Simulation summary

r2SCANh run on Ca16Ti15TeO48 [No. 1] finished: calculated bandgap = 2.01 eV
r²SCAN run on GdHf3Ti7AsO24 [No. 1] (remark: the magnetic order is undecided) finished: maximum on-site magnetic moment = 6.83 μB, μ_0M_s = 0.20 T
r²SCAN run on C40 TaSi2 [P6422], (11-22) surface finished: work function Φ = 4.56 eV; vs experimental value: TaSi2 (P6222): work function = 4.71 eV (298 K)
r2SCAN+rVV10 run on Ba2PdCu [No. 160] finished: net spin moment = 0.00 μ_B/atom
the study of a defect (r2SCAN+rVV10, along one configuration coordinate) run on Cs2InAlTe4 [No. 5], Sb substitutional on Te finished: room-temperature spectral width of the acceptor emission = 0.33 eV, defect electron-phonon coupling strength (Huang-Rhys S) = 16.9
r2SCAN+rVV10 run on RbKLi2O2 [No. 129] finished: rigidity modulus = 26 GPa, elastic modulus = 64 GPa
r²SCAN run on Mn13Pt6Sb13 [No. 146] finished: bulk modulus K = 80 GPa
an estimate of Ce³⁺'s light (PBEsol ΔSCF and a learned potential's force constants, scaled to measurement) run on Li2Ba2Mg2Al2GeSiN8 [No. 81] finished: estimated Ce³⁺ 5d–4f photoluminescence (PL) energy = 1.73 eV
r²SCAN run on Ni2BeSi [Fm-3m], (211) surface, no spin finished: E_surf = 2.12 J/m^2
the study of adsorption in HSE06+D4 (starting from r2SCAN's structures) run on Ba4TcO6 [R-3c], (11-20) surface, slab: large finished: energy change on hydrogen adsorption using the HSE06 hybrid functional with Grimme's D4 dispersion = 0.04 eV
r²SCAN run on OsBeSi [No. 151] finished: average volume per atom = 11.3 Å³/atom
r2SCAN+rVV10 run on orthorhombic perovskite barium hafnium sulfide finished: density = 5.62 g/cm^3, formation energy ΔEcp relative to the most competing phases = -27 meV atom⁻¹, energy of cohesion = 5.79 eV atom⁻¹